Simulation summary

ordered MnS0.5Te0.5 (P21/m) / SevenNet-0 (machine-learned potential) / arithmetic mean of the Voigt and Reuss shear moduli 19.31 GPa / Young's modulus E in the Hill approximation 50.83 GPa / Poisson's ratio from the Hill-averaged bulk and shear moduli 0.316 / longitudinal acoustic velocity (polycrystalline average) 3.630 km/s / isotropic aggregate VS 1.881 km/s / Debye temperature from elastic wave velocities 229.0 K
ferroelectric LiTaO3 (R3c) / vdW-DF / arithmetic mean of the Voigt and Reuss shear moduli 74.85 GPa / Young's modulus E in the Hill approximation 185.1 GPa / C11 215.0 GPa / C12 54.89 GPa / C13 69.47 GPa / C33 237.2 GPa; vs expt.: shear modulus 92.02 GPa (trigonal, 298 K, Hill average of measured adiabatic single-crystal elastic constants), Young's modulus 200 GPa (approximate value), C11 233.3 GPa (296 K, ultrasonic velocities), C12 47 GPa (trigonal, single crystal, constant electric field), C13 80 GPa (trigonal, single crystal, 293 K, ultrasonic), C33 271 GPa (single crystal, 298 K, constant electric field)
Cu3 Mg2 O5 (R3m) / MACE-MPA-0 (machine-learned potential) / arithmetic mean of the Voigt and Reuss shear moduli 22.13 GPa / Young's modulus E in the Hill approximation 62.52 GPa / C11 177.3 GPa / C12 108.9 GPa / C13 84.61 GPa / C33 165.3 GPa
C2 Co3 Ni1 (Pm) / SevenNet-0 (machine-learned potential) / arithmetic mean of the Voigt and Reuss shear moduli 57.00 GPa / Young's modulus E in the Hill approximation 159.8 GPa
Nb2SiC (P4/mmm) / PET-OMAD-S (machine-learned potential) / arithmetic mean of the Voigt and Reuss shear moduli 89.53 GPa / Young's modulus E in the Hill approximation 234.7 GPa / C11 330.7 GPa / C12 197.6 GPa / C13 94.89 GPa / C33 424.2 GPa
Hg1 S6 Zn5 (P3m1) / Stillinger-Weber (force field) / arithmetic mean of the Voigt and Reuss shear moduli 22.68 GPa / Young's modulus E in the Hill approximation 62.01 GPa / C11 106.0 GPa / C12 59.22 GPa / C13 62.81 GPa / C33 120.0 GPa
AuCu3-type YTl3 (Pm-3m) / MACE-MPA-0 (machine-learned potential) / arithmetic mean of the Voigt and Reuss shear moduli 21.67 GPa / Young's modulus E in the Hill approximation 56.55 GPa / C11 67.39 GPa / C12 38.67 GPa / C44 28.56 GPa / Poisson's ratio from the Hill-averaged bulk and shear moduli 0.305
Al4 Ga1 In1 N6 (P3m1) / PET-OMat-S (machine-learned potential) / arithmetic mean of the Voigt and Reuss shear moduli 104.9 GPa / Young's modulus E in the Hill approximation 261.3 GPa / C11 318.8 GPa / C12 109.7 GPa / C13 82.49 GPa / C33 354.6 GPa
NbN (Fm-3m), on the lattice of HfN / PET-OMat-S (machine-learned potential) / arithmetic mean of the Voigt and Reuss shear moduli 78.65 GPa / Young's modulus E in the Hill approximation 211.8 GPa / C11 439.5 GPa / C12 125.4 GPa / C44 47.56 GPa / Poisson's ratio from the Hill-averaged bulk and shear moduli 0.347; vs expt.: unstrained NbN (Fm-3m): shear modulus 165 GPa (Voigt average of elastic constants measured by neutron scattering), C11 608 GPa (295 K, neutron scattering), C12 134 GPa (295 K, neutron scattering), C44 117 GPa (295 K, neutron scattering), Poisson's ratio 0.26 (sound velocity); unstrained NbN (cubic, Fm-3m): Young's modulus 360 GPa (298 K)
Al2 Fe1 Ru1 (P4/mmm) / SevenNet-0 (machine-learned potential) / arithmetic mean of the Voigt and Reuss shear moduli 69.95 GPa / Young's modulus E in the Hill approximation 180.7 GPa / C11 184.9 GPa / C12 116.2 GPa / C13 121.4 GPa / C33 219.7 GPa
2H-silicon carbide (P63mc) / LDA / arithmetic mean of the Voigt and Reuss shear moduli 198.3 GPa / Young's modulus E in the Hill approximation 461.9 GPa / C11 531.1 GPa / C12 108.7 GPa / C13 52.11 GPa; vs expt.: SiC (phase not stated): shear modulus 168 GPa (298 K); SiC (α (6H), P63mc): Young's modulus 450 GPa
Ca3 O4 V1 (Pm-3m) / CHGNet 0.3.0 (machine-learned potential) / arithmetic mean of the Voigt and Reuss shear moduli 64.46 GPa / Young's modulus E in the Hill approximation 164.2 GPa / ω_max(Γ) of the simulation cell 477.5 1/cm / Poisson's ratio from the Hill-averaged bulk and shear moduli 0.274 / longitudinal acoustic velocity (polycrystalline average) 7.527 km/s / isotropic aggregate VS 4.202 km/s
tin diselenide (I-42d), at the lattice parameters of GeSe2 / PBE / arithmetic mean of the Voigt and Reuss shear moduli 7.14 GPa / Young's modulus E in the Hill approximation 19.27 GPa / C11 37.58 GPa / C12 6.20 GPa / C13 24.35 GPa
ordered Si0.5Ge0.5 (R-3m) / Tersoff (force field) / arithmetic mean of the Voigt and Reuss shear moduli 55.90 GPa / Young's modulus E in the Hill approximation 137.9 GPa / C11 168.7 GPa / C12 50.71 GPa / C13 40.77 GPa / C33 174.7 GPa
As1 Cu1 In2 S2 (I-4m2) / PBEsol (remark: doubtful) / arithmetic mean of the Voigt and Reuss shear moduli 24.91 GPa / Young's modulus E in the Hill approximation 66.49 GPa / C11 113.9 GPa / C12 34.89 GPa / C13 55.85 GPa / C33 83.54 GPa
ZnBi2SiO6 (R3) / MACE-MPA-0 (machine-learned potential) / arithmetic mean of the Voigt and Reuss shear moduli 25.59 GPa / Young's modulus E in the Hill approximation 70.40 GPa / C11 195.7 GPa / C12 112.6 GPa / C13 35.17 GPa / C33 135.4 GPa
Mg8 S3 Se3 Te2 (P3m1) / PET-OMat-S (machine-learned potential) / arithmetic mean of the Voigt and Reuss shear moduli 15.22 GPa / Young's modulus E in the Hill approximation 40.88 GPa / C11 65.78 GPa / C12 35.60 GPa / C13 29.72 GPa / C33 68.45 GPa
Ga1 In2 Lu1 O6 (P-6m2) / r2SCAN / arithmetic mean of the Voigt and Reuss shear moduli 59.67 GPa / Young's modulus E in the Hill approximation 160.4 GPa / C11 256.8 GPa / C12 170.3 GPa / C13 110.2 GPa
Mo1 O9 Te2 (P4/mmm) / PET-MAD-S 1.6 (machine-learned potential) / arithmetic mean of the Voigt and Reuss shear moduli 128.9 GPa / Young's modulus E in the Hill approximation 315.0 GPa / C11 555.0 GPa / C12 4.93 GPa / C13 7.60 GPa / C33 550.8 GPa
Al1 C1 Hf1 V1 (P3m1), P3m1-ordered, unlike-pair fraction 50% / MACE-MPA-0 (machine-learned potential) / arithmetic mean of the Voigt and Reuss shear moduli 87.23 GPa / Young's modulus E in the Hill approximation 218.6 GPa / ω_max(Γ) of the simulation cell 539.1 1/cm / relative energy taking the P-3m1 atomic ordering with 0% unlike-species pairs as zero 10.45 meV atom⁻¹
Co3PtGeSi3 (R3) / SevenNet-l3i5 (machine-learned potential) / arithmetic mean of the Voigt and Reuss shear moduli 45.48 GPa / Young's modulus E in the Hill approximation 127.1 GPa / C11 270.8 GPa / C12 169.5 GPa / C13 172.9 GPa / C33 293.1 GPa
PtGe4 (Ccce) / PET-MAD-S 1.6 (machine-learned potential) / arithmetic mean of the Voigt and Reuss shear moduli 43.53 GPa / Young's modulus E in the Hill approximation 112.8 GPa / Poisson's ratio from the Hill-averaged bulk and shear moduli 0.296 / longitudinal acoustic velocity (polycrystalline average) 4.075 km/s / isotropic aggregate VS 2.194 km/s / Debye temperature from elastic wave velocities 279.1 K
Hf1 Te8 W1 (P422) / MACE-MPA-0 (machine-learned potential) / arithmetic mean of the Voigt and Reuss shear moduli 23.40 GPa / Young's modulus E in the Hill approximation 57.75 GPa / C11 74.60 GPa / C12 25.49 GPa / C13 11.00 GPa / C33 81.77 GPa
PdCuNiSn (Pmn21) / MACE-MPA-0 (machine-learned potential) / arithmetic mean of the Voigt and Reuss shear moduli 41.81 GPa / Young's modulus E in the Hill approximation 113.9 GPa / Poisson's ratio from the Hill-averaged bulk and shear moduli 0.362 / longitudinal acoustic velocity (polycrystalline average) 4.420 km/s / isotropic aggregate VS 2.053 km/s / Debye temperature from elastic wave velocities 282.1 K
ordered In0.75Al0.25As (P3m1) / PET-OMAD-S (machine-learned potential) / arithmetic mean of the Voigt and Reuss shear moduli 26.15 GPa / Young's modulus E in the Hill approximation 67.81 GPa / C11 92.20 GPa / C12 42.29 GPa / C13 29.91 GPa / C33 111.5 GPa
β-indium monoselenide, initial structure: P63/mmc / PBE+D3(BJ) / arithmetic mean of the Voigt and Reuss shear moduli 14.10 GPa / Young's modulus E in the Hill approximation 35.97 GPa / C11 62.37 GPa / C12 20.54 GPa / C13 12.04 GPa
platinum / EAM (force field) / arithmetic mean of the Voigt and Reuss shear moduli 62.15 GPa / Young's modulus E in the Hill approximation 173.6 GPa / C11 341.9 GPa / C12 250.1 GPa / C44 76.12 GPa; vs expt.: shear modulus 64 GPa (approximate, depends on sample preparation), Young's modulus 168 GPa (fcc), C11 347 GPa (fcc), C12 245.8 GPa (single crystal, 300 K, inelastic X-ray scattering), C44 77 GPa (fcc)
Ga1 H4 Th2 (I4/mcm) / MACE-MPA-0 (machine-learned potential) / arithmetic mean of the Voigt and Reuss shear moduli 56.18 GPa / Young's modulus E in the Hill approximation 141.8 GPa / C11 167.0 GPa / C12 59.89 GPa / C13 59.69 GPa / C33 202.4 GPa
Al1 O6 Sc2 Y1 (R3) / SevenNet-l3i5 (machine-learned potential) / arithmetic mean of the Voigt and Reuss shear moduli 75.83 GPa / Young's modulus E in the Hill approximation 196.8 GPa / C11 303.1 GPa / C12 149.7 GPa / C13 94.13 GPa / C33 216.6 GPa
zinc-blende Sn0.5Ge0.5, P = 4 GPa / GFN1-xTB (tight binding) / arithmetic mean of the Voigt and Reuss shear moduli 21.04 GPa / Young's modulus E in the Hill approximation 58.22 GPa / C11 102.5 GPa / C12 73.77 GPa / C44 27.14 GPa
Mo4SSe5Te2 (Pm) / PET-OMAD-S+D3(BJ) (machine-learned potential) / arithmetic mean of the Voigt and Reuss shear moduli 43.32 GPa / Young's modulus E in the Hill approximation 107.6 GPa / Poisson's ratio from the Hill-averaged bulk and shear moduli 0.242
Mo1 O4 S1 (Cmmm) / PET-OMat-S (machine-learned potential) (remark: doubtful: it relaxed to a cell whose proportions differ from the given one's by over 8%) / arithmetic mean of the Voigt and Reuss shear moduli 55.31 GPa / Young's modulus E in the Hill approximation 150.5 GPa / Poisson's ratio from the Hill-averaged bulk and shear moduli 0.360 / longitudinal acoustic velocity (polycrystalline average) 7.261 km/s / isotropic aggregate VS 3.391 km/s / Debye temperature from elastic wave velocities 510.4 K